DFT-PBEsol predicts that L12 Pd<sub>3</sub>Sc has an elastic stiffness constant C<sub>44</sub> of 96.68 GPa, a Poisson's ratio (Voigt–Reuss–Hill average) of 0.315, an aggregate compressional wave velocity V<sub>P</sub> of 5.174 km/s, a S-wave velocity of the polycrystalline material of 2.690 km/s and an elastic Debye temperature θ<sub>D</sub> of 360.8 K. MACE-MPA-0 (machine-learned potential) gives CoMoSi4 (P4/mmm) a bulk modulus K of 237 GPa. DFT-PBEsol gives MgSiSe3 (R-3) a theoretical minimum direct band gap of 0.992 eV. DFT-PBEsol gives NbIr (P4/mmm) an elastic stiffness constant C<sub>13</sub> of 214.6 GPa, an elastic stiffness constant C<sub>33</sub> of 465.5 GPa, an elastic stiffness constant C<sub>44</sub> of 146.2 GPa, a Poisson's ratio (Voigt–Reuss–Hill average) of 0.323, an aggregate compressional wave velocity V<sub>P</sub> of 5.354 km/s and a S-wave velocity of the polycrystalline material of 2.739 km/s. DFT-PBEsol gives D022 TiAl3 (I4/mmm) (-1% uniaxial strain along [110]) a cell length a of 3.798 Å, a c of 8.564 Å, a density of 3.463 g/cm³, an average distance from each atom to its closest neighbor of 2.672 Å, a shortest center-to-vertex distance in the Al coordination polyhedron of 2.672 Å and a largest Al–ligand distance in the first coordination shell of 2.862 Å. Measurements on unstrained TiAl3 (I4/mmm) find a = 3.848, c = 8.596 Å and a density of 3.4 g/cm³. DFT-PBEsol predicts that CsCl-type OsTi has a volume per atom of 14.3 Å^3/atom. Experimentally, it has a volume of 14.61 Å³/atom (diffraction). DFT-PBEsol gives cubic IK (Fm-3m, cubic) (under 1 GPa pressure) a cell length a of 6.855 Å, a density of 3.423 g/cm³, an average distance from each atom to its closest neighbor of 3.427 Å, a shortest center-to-vertex distance in the K coordination polyhedron of 3.427 Å, a largest K–ligand distance in the first coordination shell of 3.427 Å and a volumetric change of -6.693 %. In the lab, IK (Fm-3m) at ambient pressure shows a = 7.066 Å (starting material, X-ray diffraction) and a density of 3.127 g/cm³ (single crystal). GW (G0W0@PBE) gives cubic BN a theoretical energy band gap of 6.13 eV. Experimentally, BN (F-43m) has a band gap of 6.4 eV (cubic).